First-principles data

HfZrS4 (P2/m), sheet, 1 layer | PBEsol | ionization energy: 6.36 eV
BiTaO4 (110) (#141), film 8.0 angstroms in thickness | PBE | ionization energy: 7.38 eV
TaMoS4 (#187), N_S defect (next to 3 Ta), site fraction 1/16 | rev-vdW-DF2 | density of states within about 0.4 eV of the Fermi level: 0.334 states/eV per atom
NbWMo (#42) | PET-OMAD-S (machine-learned potential) | volume: 16.1 Å³/atom
ordered Hf0.25Zr0.5Ti0.25O2 (#21) | PBEsol+U | calculated widest gap near the Fermi level: 3.240 eV | calculated gap between filled and empty levels: 3.240 eV
ordered CdS0.25Se0.25Te0.5 (#160), neutral V_Se defect, 32-site supercell | PBE0@PBE | calculated widest gap near the Fermi level: 1.660 eV | calculated gap between filled and empty levels: 1.660 eV
SrMgHfTiO6 (#47) | MACE-MPA-0 (machine-learned potential) | highest zone-centre vibration of the computed cell: 837.2 cm⁻¹
Bi4Sb2Te9, neutral Bi_Te defect (next to 3 Bi) in a sheet, 30-site supercell | PBEsol (remark: doubtful) | work function: 5.17 eV
B3N2P (100) (#44), film 4.1 angstroms in thickness | PET-OMat-S+D3(BJ) (machine-learned potential) | surface energy: 1.95 J/m2
ordered In1.5Ga0.5O3 (#146), Sn_In defect (site 3 of 3), site fraction 1/12 | PET-OMat-S (machine-learned potential) | substitution energy: 0.30 eV
Al4PAs3 (I-42m) | PBEsol | lattice constant a: 5.628 Å | lattice constant c: 11.25 Å | density: 3.389 g/cm³ | mean distance to the nearest neighbour: 2.410 Å | mean distance from As to its 4 nearest neighbours: 2.455 Å
hcp Co (P63/mmc), (10-10) surface, 10.8 Å film | PBE | density of states within about 0.2 eV of the Fermi level: 0.952 states/eV per atom | spin polarisation near the Fermi level: -68.96 % | largest spin moment on one atom: 1.803 μB
ordered Si2.5Ge0.5N4 (#6), neutral V_N defect (site 6 of 8), 28-site supercell | r²SCAN (remark: doubtful) | net spin moment of the cell: 0.333 μB | largest spin moment on one atom: 0.055 μB
AsP3 (Cm) | PET-OMAD-S (machine-learned potential) (remark: doubtful: it includes the strain energy of another functional's geometry) | energy of mixing from P and As in the Cmce structure: 25.75 meV/atom
ordered In0.5Ga0.5N (#122) | PBE0@PBE | calculated smallest direct gap: 1.860 eV; vs observed: In0.5Ga0.5N (alloy, wurtzite, P63mc): band gap 1.75 eV (film, 295 K, optical absorption)
Nb2Cr2CN (P4mm) | PBEsol | lowest optical phonon at the zone centre (negative if imaginary): 151.5 cm⁻¹
CuPt-ordered In0.5Ga0.5As (11-20) (#160), film 8.4 angstroms in thickness | PET-OMAD-S (machine-learned potential) | surface energy: 0.52 J/m2
MgAg2 (Cmcm) | PBEsol | volume: 17.2 Å³/atom
ordered Hf0.5Ti0.5N (#1), neutral V_Hf defect (site 3 of 3), 24-atom cell, chemical potentials of the pure elements | SevenNet-0 (machine-learned potential) | formation energy: 3.30 eV
Pt3NiSi4 (#6), Sb_Si defect (next to 2 Ni, 4 Pt and 2 Si), x_Sb = 6.25% | PW91 | density of states within about 0.4 eV of the Fermi level: 0.291 states/eV per atom
Al4GeO8 (#12) | PBEsol | shortest distance between two atoms: 1.758 Å
ordered In0.5Al0.5N (11-20) (#156), film 5.0 angstroms in thickness | MACE-MPA-0 (machine-learned potential) | surface energy: 1.48 J/m2
Ta2Nb2TiC5 (#8), neutral V_C defect (site 1 of 5), 30-atom cell, chemical potentials of the pure elements | PBE | formation energy: 0.41 eV
YScSi2O7 (#5), neutral V_Si defect, 33-site supercell | LDA | net spin moment of the cell: 0.000 μB | largest spin moment on one atom: 0.000 μB
monoclinic Ag2CO3 | PBEsol | volume: 12.3 Å³/atom; vs observed: volume 12.57 Å³/atom (diffraction)
NbWO4 (Cmmm), (100) surface, 7.0 Å film | r²SCAN | work function: 5.21 eV
BaSr3Ca2Mo2O12 (P-4m2) | PBE (remark: doubtful: the cell and its end members may not have kept one structure) | energy of mixing from Ba2CaMoO6 and Sr2CaMoO6 in the Fm-3m structure: 0.930 meV/atom
HfSiN2O (#4), In_Si defect, site fraction 1/6 | r²SCAN | lattice constant a: 5.845 Å | lattice constant b: 5.284 Å | lattice constant c: 5.982 Å | mean distance from the doped site to its 4 nearest neighbours: 2.092 Å | change in volume per atom: 4.187 %
ordered W0.5Mo0.5N (11-20) (#156), film 4.3 angstroms in thickness | LDA | mean distance to the nearest neighbour: 1.937 Å | distance between the film's outermost nuclei: 3.136 Å | shortest distance between two atoms: 1.899 Å
HfSnS4 (#12), sheet, 3 layers thick | LDA (remark: doubtful) | work function: 6.70 eV
AgCuIn4 (I422), neutral Cu vacancy, 24-atom cell, from the pure elements | PET-OMat-S (machine-learned potential) | formation energy: 0.19 eV
SnCuO2 (#8) | PBE+rVV10L | density of states at the Fermi level: 0.274 states/eV per atom